First-principles data

| Formula | Space group | System | Theory | Result | experiment |
|---|---|---|---|---|---|
| ordered ZnSe0.8Te0.2 | #8 | Ga_Zn center (next to 3 Se and 1 Te), 1 in 15 | GGA-PBEsol | substitution energy 1.22 eV | - |
| BaNiSi | P4/nmm | - | HSE | density of states within about 0.2 eV of the Fermi level 0.483 states/eV per atom | - |
| AuInTe2(001) slab | #121 | 6.9 Å film | r2SCAN+SOC | electron affinity 4.06 eV | - |
| Ca3Sc3ZnS8 | #166 | neutral Zn_Sc center, 60-atom cell, from the pure elements | PET-OMAD-S (machine-learned potential) | defect formation energy 3.23 eV | - |
| Sr2MgS3 | P-3m1 | (10-10) surface, 10.5 Å film | r2SCAN+D3(BJ) | surface energy 1.12 J/m2 | - |
| AuBiAs | #198 | neutral Bi_i center, 24-atom cell | r²SCAN | largest shift of a host atom 2.307 Å | - |
| CaCu4SbAs | #65 | - | GGA-PBEsol | calculated band gap 0.00 eV | - |
| ZrIrIn5 | P4/mmm | neutral In vacancy (12-fold site), 28-atom cell | r2SCAN+SOC | density of states within about 0.4 eV of the Fermi level 0.374 states/eV per atom | - |
| La2Ni2Au | #65 | - | PET-OMat-S (machine-learned potential) | bulk modulus 71 GPa | - |
| RbSb(001) slab | #19 | 12.7 Å film | HSE | calculated band gap 1.31 eV | bulk RbSb (P212121): band gap 0.88 eV |
| Mg5La4Y | #123 | - | PET-OMat-S (machine-learned potential) | shear modulus (Hill average) 16.08 GPa; Young's modulus (Hill average) 41.62 GPa; elastic constant C11 39.87 GPa; elastic constant C12 31.31 GPa; elastic constant C13 29.91 GPa; elastic constant C33 41.94 GPa | - |
| Cs2SnBr4I2(100) slab | #139 | 15.9 Å film | HSE | calculated band gap 2.12 eV | Cs2SnBr4I2 (alloy, Fm-3m): optical gap 1.63 eV (film, UV-vis-NIR absorption edge) |